DFT results

* NaIO2F2 (No. 63), ε_biax = -1.2% in the (010) plane: SCAN theoretical smallest direct gap 4.669 eV
* strontium dichloride (No. 58): r²SCAN theoretical band gap 6.07 eV [lab value: SrCl2 (Fm-3m): band gap 7.5 eV (Cl K and L2)]
* Sc2InAlN4 (R3m): PBEsol volume 10.8 Å³ per atom
* CaInCrF6 (No. 150): r²SCAN largest spin moment on one atom 2.890 μB
* Li2Sn5 (No. 127): r²SCAN (remark: doubtful: the k-mesh, or the interpolation on it, may be too coarse) density of states within about 0.4 eV of the Fermi level 0.313 states/eV per atom
* Ru9Pt (P-6m2), -0.5% biaxial strain in the (10-10) plane: r²SCAN density of states within about 0.2 eV of the Fermi level 0.837 states/eV per atom, energy relative to the unstrained cell 1.416 meV/atom, mean in-plane stress, positive in tension -3.334 GPa
* wurtzite cadmium(II) telluride, initially wurtzite: bond-order (force field) elastic constant C44 14.11 GPa, Poisson's ratio (Hill average) 0.313, longitudinal speed of sound in a polycrystal 3.151 km/s, transverse speed of sound in a polycrystal 1.644 km/s, elastic Debye temperature 168.8 K [lab value: CdTe (zincblende, F-43m): Poisson's ratio 0.41, longitudinal speed of sound 3.4 km/s (300 K), transverse speed of sound 1.7 km/s (300 K), Debye temperature 160 K (calorimetric, low-temperature limit)]
* Na2Mn2AsSb (No. 99): PET-OMat-S (machine-learned potential) (remark: doubtful: it relaxed to a cell whose proportions differ from the given one's by over 8%) energy of formation -0.20 eV per atom
* YFeNi4Se8 (No. 216), under 3 GPa pressure: MACE-MPA-0 (machine-learned potential) volume 19.9 Å³ per atom
* CuPt-ordered GaAlAs2 (R3m), -1.5% uniaxial strain along [0001]: PBEsol volume 22.8 Å³ per atom
* fluorite-type cobalt disilicide (No. 225), ε_biax = -2% in the (001) plane: PBEsol volume 12.4 Å³ per atom [lab value: unstrained CoSi2 (Fm-3m): volume 12.87 Å³/atom (diffraction)]
* SrZnNF (No. 129): PBEsol shear modulus (Hill average) 28.86 GPa, Young's modulus (Hill average) 77.90 GPa, elastic constant C11 151.0 GPa, elastic constant C12 54.05 GPa, elastic constant C13 52.44 GPa